compound & symmetry & case & theory & remark & result & observed \\
\hline
Rb₂Cd₂OSeS & P1̄ & - & r2SCAN & - & volume 26.4 Å^3/atom & - \\
Mn$_2$CoNi & I$\bar{4}$m2, #119 & - & MEAM (force field) & without LO-TO splitting & top zone-centre optical mode 257 cm⁻¹ & - \\
KTiPSe$_5$ & P$\bar{1}$, #2 & point defect $\mathrm{K_{i}}$[0], 32 atoms per supercell & r2SCAN+D3(BJ)-ATM & doubtful & computed max. energy gap near E$_F$ 0.870 eV & - \\
beta-Ti$_3$Au & Pm$\bar{3}$n, #223 & point defect $\mathrm{Cu_{Ti}}$, 1 of 24 replaced & HISS & - & average DOS within approximately ±0.4 eV of the Fermi level 0.579 states/eV per atom & - \\
wolframite-type GaTaO$_4$ & - & point defect $\mathrm{Ca_{Ga}}$, 1 of 4 replaced & r2SCAN+rVV10 & - & computed max. energy gap near E$_F$ 3.994 eV; computed highest occupied to lowest unoccupied eigenvalue gap 0.000 eV & undoped GaTaO4 (P2/c): band gap = 4.61 eV (powder, diffuse reflectance) \\
Ba4SiGeTe8 & Pm & - & rVV10 & doubtful: it includes the strain energy of another functional's geometry & E$_{form}$ -1.02 eV per atom & - \\
GaAlB$_2$P$_4$ & Pm, #6 & point defect $\mathrm{v_{P}}$[0] (site 2 of 4), 64 atoms per supercell & r2SCAN+rVV10 & - & total spin moment per cell 1 Bohr magnetons; largest atomic spin magnetic moment 0.164 Bohr magnetons & - \\
Si2C & P2/m & - & SCAN+rVV10 & doubtful: it includes the strain energy of another functional's geometry & E$_{form}$ 0.16 eV per atom & - \\